Simulation summary

At the GGA-PBEsol level, Ag2 As1 Ba2 P1 (P-6m2) (remark: without LO-TO splitting) shows a highest zone-center phonon frequency of 207 cm⁻¹. According to GGA-PBEsol, ferruccite (sodium tetrafluoroborate) (Cmcm) (remark: without LO-TO splitting) has a highest zone-center phonon frequency of 1085 cm⁻¹. According to GGA-PBEsol, scandium gallium nitride (ScGaN2) (P3m1) (remark: without LO-TO splitting) has a highest zone-center phonon frequency of 617 cm⁻¹. According to MACE-MPA-0 (machine-learned potential), C2 Cr1 N2 Nb3 (P-6m2) (remark: not the ground state; without LO-TO splitting) has a highest zone-center phonon frequency of 629 cm⁻¹. According to GGA-PBE, wurtzite zinc selenide (remark: without LO-TO splitting) has a highest zone-center phonon frequency of 203 cm⁻¹. In the lab, ZnSe (zinc blende, F-43m) shows a highest zone-centre phonon of 205 cm⁻¹ (powder, 300 K, Raman scattering). At the GGA-PBE level, CuInAl (F-43m) (remark: without LO-TO splitting) shows a highest zone-center phonon frequency of 205 cm⁻¹. According to GGA-PBE, ScInN2 (P4/mmm) (+1.2% uniaxial strain along [110]) (remark: without LO-TO splitting) has a highest zone-center phonon frequency of 501 cm⁻¹. At the MACE-MPA-0 (machine-learned potential) level, La2 O6 Pt1 Si1 (R-3) (remark: without LO-TO splitting) shows a highest zone-center phonon frequency of 634 cm⁻¹. According to GGA-PBEsol, copper indium gallium oxide (Cu2InGaO4) (P-3m1) (-2.4% strain applied along the [1-100] axis) (remark: without LO-TO splitting) has a highest zone-center phonon frequency of 727 cm⁻¹. At the PET-OMAD-S (machine-learned potential) level, O12 Re1 Te1 W2 (Pmmm) (remark: without LO-TO splitting) shows a highest zone-center phonon frequency of 939 cm⁻¹. At the GGA-PBE level, Al2 C1 S1 (R3m) (-0.5% strain applied along the [1-100] axis) (remark: without LO-TO splitting) shows a highest zone-center phonon frequency of 719 cm⁻¹. According to rVV10, Al1 B1 N1 Sb1 (P-6m2) (remark: without LO-TO splitting) has a highest zone-center phonon frequency of 907 cm⁻¹. At the PET-MAD-S 1.6 (machine-learned potential) level, Y5InN6 (P2/m) (remark: without LO-TO splitting) shows a highest zone-center phonon frequency of 575 cm⁻¹. At the DFT-LDA level, zinc telluride (P6422) (remark: without LO-TO splitting) shows a highest zone-center phonon frequency of 211 cm⁻¹. Experiment gives ZnTe (zinc blende, F-43m) a highest zone-centre phonon of 177 cm⁻¹ (single crystal, 300 K, off-resonance Raman). At the SevenNet-0 (machine-learned potential) level, MnTe (Fm-3m) (remark: without LO-TO splitting) shows a highest zone-center phonon frequency of 102 cm⁻¹. Experimentally, MnTe (F-43m) has a highest zone-centre phonon of 190 cm⁻¹ (film, 17 K, Raman scattering). According to r2SCAN meta-GGA, wurtzite gallium nitride (+2% (0001) biaxial strain) (remark: without LO-TO splitting) has a highest zone-center phonon frequency of 681 cm⁻¹. In the lab, unstrained GaN (P63mc) shows a highest zone-centre phonon of 692 cm⁻¹ (300 K, inelastic x-ray scattering). According to PBE+D3(BJ), In4SeS3 (P3m1) (remark: without LO-TO splitting) has a highest zone-center phonon frequency of 281 cm⁻¹. According to GGA-PBE, KNaGeF6 (F-43m) (-1.5% biaxial strain in the (001) plane, other dimensions held) (remark: without LO-TO splitting) has a highest zone-center phonon frequency of 615 cm⁻¹. According to rev-vdW-DF2, hafnium disulfide (P63/mmc) (remark: without LO-TO splitting) has a highest zone-center phonon frequency of 374 cm⁻¹. Measurements on HfS2 (P-3m1) find a highest zone-centre phonon of 336 cm⁻¹ (single crystal, Raman scattering). At the PET-OMat-S (machine-learned potential) level, scandium silver zirconium oxide (ScAgZr2O6) (I-42m) (remark: without LO-TO splitting) shows a highest zone-center phonon frequency of 777 cm⁻¹. According to r2SCAN meta-GGA, tantalum pentoxide (Cmmm) (Cmmm symmetry prior to relaxation) (remark: without LO-TO splitting) has a highest zone-center phonon frequency of 858 cm⁻¹. At the r2SCAN meta-GGA level, tin silicide (SnSi9) (I-4) (same cell size and shape as GeSi9) (remark: without LO-TO splitting) shows a highest zone-center phonon frequency of 531 cm⁻¹. At the SevenNet-l3i5 (machine-learned potential) level, cubic Laves phase ScNi2 (remark: without LO-TO splitting) shows a highest zone-center phonon frequency of 306 cm⁻¹. At the PET-MAD-S 1.6 (machine-learned potential) level, Bi1 Sb1 Te4 Tl2 (C2/m) (remark: without LO-TO splitting) shows a highest zone-center phonon frequency of 130 cm⁻¹.